Q: What does rev-vdW-DF2 give for a nanosheet of alpha-GeSe (4 layers thick)?
A: The electron affinity χ is 3.92 eV.
As measured, GeSe (Pnma) has an electron affinity of 4.27 eV (ionisation energy less the band gap).